Calculated properties

r2SCAN gives TiSiC2 (space group P3m1, no. 156) (+0.75% strain applied along the [11-20] axis) a lattice constant a of 3.240 Å, a unit cell dimension c of 5.126 Å, a density of 3.547 g/cm3, a mean nearest-neighbour (NN) spacing of 1.915 Å, a shortest center-to-vertex distance in the Ti coordination polyhedron of 1.974 Å and a longest Ti–X distance (X = first-shell neighbor) of 2.116 Å. PBEsol predicts that hexagonal close-packed silver (pressure: 3 GPa) has a lattice constant a of 2.829 Å, a unit cell dimension c of 4.699 Å, a density of 11.00 g/cm3, a mean nearest-neighbour (NN) spacing of 2.829 Å, a shortest center-to-vertex distance in the Ag coordination polyhedron of 2.829 Å and a longest Ag–X distance (X = first-shell neighbor) of 2.861 Å. Experiment gives Ag (Fm-3m) at ambient pressure a density of 10.5 g/cm³ (pure). Experiment gives Ag (P63/mmc) at ambient pressure a = 2.93, c = 4.79 Å (diffraction).